Experiment gives CdTe (P63mc) a band gap of 1.47 eV (film, UV-Vis absorption). At the HSE06 level, Ta substituting for Cd in hexagonal cadmium telluride (site fraction 1/18) (remark: doubtful) shows a calculated widest gap near the Fermi level of 0.828 eV. At the DD-r2SCANH+SOC level, a neutral S monovacancy (site 3 of 3) in Zn<sub>6</sub>S<sub>5</sub>Te [C2] (cell size N<sub>atoms</sub> = 36) shows a calculated widest gap near the Fermi level of 3.251 eV and a calculated gap between filled and empty levels of 3.251 eV. According to PBEsol+D3, Mg<sub>3</sub>Cd<sub>2</sub>ZnTe<sub>6</sub> [P-4m2] has a calculated widest gap near the Fermi level of 1.521 eV and a calculated gap between filled and empty levels of 1.521 eV. According to DD-RSH-CAM, As substituting for Se (site 4 of 4) in AlSe (aluminum monoselenide) [P6<sub>3</sub>mc] (site fraction 1/24) has a calculated widest gap near the Fermi level of 0.927 eV, a net spin moment of the cell of 1 μB and a largest spin moment on one atom of 0.241 μB. According to HISS, a neutral Se monovacancy (site 3 of 8) in In<sub>6</sub>SSe<sub>8</sub> [Cm] (cell size N<sub>atoms</sub> = 45) (remark: doubtful: the cells may differ in a second way, such as a distortion that only some of them made, so their differences needn't come from the stated change) has a calculated widest gap near the Fermi level of 1.297 eV and a calculated gap between filled and empty levels of 1.297 eV. According to HSE06, a neutral Sc-on-Y antisite (site 1 of 2) in Y3Sc2InN6 [P-3m1] (36-atom cell) has a calculated widest gap near the Fermi level of 1.421 eV and a calculated gap between filled and empty levels of 1.421 eV. In the lab, undoped YCuO2 (phase not stated) shows an optical gap of 3.5 eV. According to rev-vdW-DF2, Pb substituting for Y in 2H-YCuO<sub>2</sub> (site fraction 1/8) has a calculated widest gap near the Fermi level of 2.349 eV and a calculated gap between filled and empty levels of 0.000 eV. At the HSE12 level, Pb8S5Se3 [P2/m] shows a calculated widest gap near the Fermi level of 0.966 eV and a calculated gap between filled and empty levels of 0.966 eV. At the PBEsol level, TeSO<sub>4</sub> [Cc] shows a calculated widest gap near the Fermi level of 2.904 eV and a calculated gap between filled and empty levels of 2.904 eV. At the r2SCANh level, Pt substituting for Ta in cubic double perovskite strontium aluminum tantalate (site fraction 1/4) shows a calculated widest gap near the Fermi level of 3.308 eV, a calculated gap between filled and empty levels of 0.000 eV, a net spin moment of the cell of 1 μB and a largest spin moment on one atom of 0.347 μB. According to HSE06, Se substituting for Cl (12-fold site) in Ba<sub>2</sub>SrCl<sub>6</sub> [P-62m] (site fraction 1/36) has a calculated widest gap near the Fermi level of 2.582 eV, a calculated gap between filled and empty levels of 1.701 eV and a net spin moment of the cell of 1 μB. In the lab, CdZn3Se4 (alloy, F-43m) shows a band gap of 2.46 eV (film, 15 K, photoluminescence). According to HSE06, CdZn<sub>3</sub>Se<sub>4</sub> [Pmm2] has a calculated widest gap near the Fermi level of 2.066 eV and a calculated gap between filled and empty levels of 2.066 eV. In the lab, undoped SiO2 (quartz, P3121) shows a band gap of 9.0 eV (approximate). At the WC level, Se substituting for Si (site 4 of 4) in SiO2 [C2] (25% Se) shows a calculated widest gap near the Fermi level of 3.867 eV and a calculated gap between filled and empty levels of 3.867 eV. At the LDA level, NaLiZnO2 [P3m1] shows a calculated widest gap near the Fermi level of 1.653 eV and a calculated gap between filled and empty levels of 1.653 eV. Experimentally, AgCNS (C2/c) has a band gap of 3.4 eV (powder, nanostructure, diffuse reflectance). According to HSE06, Bi substituting for S in orthorhombic AgCNS [Pnnm] (site fraction 1/8) has a calculated widest gap near the Fermi level of 2.034 eV and a calculated gap between filled and empty levels of 0.000 eV. According to HSE06, neutral antisite Na on the Sn sublattice (6-fold site) in KNaSn<sub>2</sub>Cl<sub>6</sub> [R3] (cell size N<sub>atoms</sub> = 30) has a calculated widest gap near the Fermi level of 2.402 eV, a calculated gap between filled and empty levels of 0.984 eV, a net spin moment of the cell of 1 μB and a largest spin moment on one atom of 0.294 μB. In experiments on Fe3Al2Si3 (P-1), the band gap is 0.18 eV (polycrystal, Arrhenius plot of resistivity). At the r2SCAN+rVV10 level, Fe<sub>3</sub>Al<sub>2</sub>Si<sub>3</sub> [P-1] shows a calculated widest gap near the Fermi level of 0.414 eV and a calculated gap between filled and empty levels of 0.414 eV. According to PBEsol, a neutral O self-interstitial in BaMnS<sub>2</sub>O<sub>8</sub> [P321] (cell size N<sub>atoms</sub> = 36) has a calculated widest gap near the Fermi level of 2.474 eV and a calculated gap between filled and empty levels of 2.474 eV. At the HSE06 level, Hg substituting for Al in Al<sub>2</sub>BiSbO<sub>8</sub> [Cmmm] (site fraction 1/4) shows a calculated widest gap near the Fermi level of 1.092 eV and a calculated gap between filled and empty levels of 0.000 eV. In experiments on undoped ScVO4 (I41/amd), the optical gap is 3.49 eV (77 K, lowest band of the luminescence excitation spectrum). At the DD-RSH-CAM level, Se substituting for vanadium in scheelite-type scandium vanadate (site fraction 1/8) (remark: doubtful) shows a calculated widest gap near the Fermi level of 3.845 eV. According to RS-DDH, Zn substituting for B (site 1 of 2) in Cd<sub>2</sub>B<sub>2</sub>O<sub>5</sub> (cadmium pyroborate) [P-1] (site fraction 1/8) has a calculated widest gap near the Fermi level of 2.486 eV, a calculated gap between filled and empty levels of 2.445 eV, a net spin moment of the cell of 1 μB and a largest spin moment on one atom of 0.362 μB. According to SCAN+rVV10, a neutral Ba monovacancy in NaBaIrH<sub>6</sub> [F-43m] (cell size N<sub>atoms</sub> = 72) has a calculated widest gap near the Fermi level of 3.168 eV and a calculated gap between filled and empty levels of 0.000 eV. At the r2SCAN+D3(BJ) level, Ag<sub>2</sub>SiS<sub>3</sub> [P2<sub>1</sub>/c] shows a calculated widest gap near the Fermi level of 1.852 eV and a calculated gap between filled and empty levels of 1.852 eV. At the DD-r2SCANH level, N substituting for O in Cs<sub>2</sub>UO<sub>2</sub>Cl<sub>4</sub> (dicesium uranyl tetrachloride) [C2/m] (dopant: N, 25%) (remark: doubtful) shows a calculated widest gap near the Fermi level of 4.161 eV. According to HSE06, Ta substituting for Ca (site 2 of 2) in two-layer pseudowollastonite (calcium metasilicate) [C2/c] (site fraction 1/6) has a calculated widest gap near the Fermi level of 4.832 eV, a calculated gap between filled and empty levels of 1.272 eV and a net spin moment of the cell of 3 μB. At the HSE06 level, Cd4SSe3 [Pm] shows a calculated widest gap near the Fermi level of 1.610 eV and a calculated gap between filled and empty levels of 1.610 eV. At the optB88-vdW level, Cd2SSe [P-4m2] shows a calculated widest gap near the Fermi level of 0.626 eV and a calculated gap between filled and empty levels of 0.626 eV. Experimentally, undoped LaNbO4 (monoclinic fergusonite, C2/c) has a band gap of 4.35 eV (powder, UV-vis diffuse reflectance). According to LDA, a neutral O monovacancy (site 1 of 4) in LaNbO<sub>4</sub> (lanthanum niobate) [P2<sub>1</sub>] (cell size N<sub>atoms</sub> = 24) has a calculated widest gap near the Fermi level of 2.578 eV and a calculated gap between filled and empty levels of 0.254 eV. According to evGW@r2SCAN, Sr<sub>5</sub>CaO<sub>6</sub> [C2/m] has a calculated widest gap near the Fermi level of 5.288 eV and a calculated gap between filled and empty levels of 5.288 eV. At the HSE06 level, a neutral Te vacancy (site 2 of 7) in Zn8SeTe7 [P3m1] (48-atom cell) shows a calculated widest gap near the Fermi level of 1.606 eV and a calculated gap between filled and empty levels of 1.606 eV. At the HSE06+D3(BJ) level, a neutral Sb monovacancy (site 3 of 4) in Sb<sub>4</sub>SSe<sub>3</sub>Te<sub>2</sub> [Cm] (cell size N<sub>atoms</sub> = 30) shows a calculated widest gap near the Fermi level of 0.417 eV and a calculated gap between filled and empty levels of 0.000 eV. According to DD-r2SCANH, Cs3KS2 [P-4m2] has a calculated widest gap near the Fermi level of 3.933 eV and a calculated gap between filled and empty levels of 3.933 eV.